HSEsol, Reuss's bound, as under hydrostatic pressure predicts that Bi₂PbS₄ [Pnma, No. 62] has a bulk modulus K of 25 GPa. As measured, it has a bulk modulus of 43.9 GPa (galenobismutite, single crystal, single-crystal X-ray diffraction).
PET-OMat, Reuss's bound at 300 K, on a structure that the potential relaxed and DFT didn't gives InTi₂C [P6₃/mmc, No. 194] a bulk modulus K of 119 GPa. In the lab, it shows a bulk modulus of 148 GPa (211 MAX phase, hexagonal, powder, 300 K, high-pressure synchrotron XRD in DAC).
r²SCAN+U predicts that Cr₂NiO₄ [Fd3̄m, No. 227] has a bulk modulus K of 192 GPa. Experiment gives Cr2NiO4 (I41/amd) a bulk modulus of 183 GPa (powder, 300 K, synchrotron XRD in helium-loaded diamond-anvil cell).
B3LYP predicts that Al2SiO4(OH)2 [Pnma] has a bulk modulus K of 155 GPa.
optB86b-vdW gives α-B₆O a bulk modulus K of 228 GPa. As measured, it has a bulk modulus of 181 GPa.
BEEF-vdW, Reuss's bound, as under hydrostatic pressure gives Cs₂W₃O₁₂Te [P6₃, No. 173] a bulk modulus K of 34 GPa.
PBE0 predicts that B1 KBr has a bulk modulus K of 14 GPa. Experimentally, it has a bulk modulus of 14.8 GPa.
vdW-DF3-opt2 gives B1 CsF a bulk modulus K of 27 GPa. In experiments on CsF (Fm-3m), the bulk modulus is 25 GPa.